{"compound": "schiavinatoite (NbBO4)", "method": "r²SCAN", "density [g/cm³]": 5.23, "energy above competing phases [meV/atom]": -53, "cohesive energy [eV/atom]": 6.80, "experimental value": "density 5.27 g/cm³ (zircon type, X-ray density)"}
{"compound": "SnSe2", "space_group": "I-42d", "method": "r²SCAN+rVV10", "density [g/cm³]": 5.03, "cohesive energy [eV/atom]": 3.33, "experimental value": "SnSe2 (P-3m1): cohesive energy 3.03 eV per atom (heats of formation); SnSe2 (trigonal, P-3m1): density 6.01 g/cm³"}
{"compound": "Sn2OF2", "space_group": "#11", "method": "r²SCAN+rVV10", "volume [Å³/atom]": 16.3, "experimental value": "Sn2OF2 (C2/m): volume 18.87 Å³/atom (diffraction)"}
{"compound": "nepheline (AlNaSiO4)", "space_group": "#173", "method": "r²SCAN+rVV10", "remark": "without LO-TO splitting", "highest zone-center phonon [cm-1]": 1186}
{"compound": "AgS", "space_group": "#187", "method": "r²SCAN", "volume [Å³/atom]": 22.2}
{"compound": "half-Heusler RhTiSb", "method": "r²SCAN, averaged at 300 K", "mean hole mass [mₑ]": 0.94}
{"compound": "Y2C electride", "space_group": "R-3m", "method": "r²SCAN+rVV10", "magnetic moment [μB/atom]": 0.10}
{"compound": "ZrCaF6", "space_group": "#84", "method": "r²SCAN", "formation energy [eV/atom]": -4.14}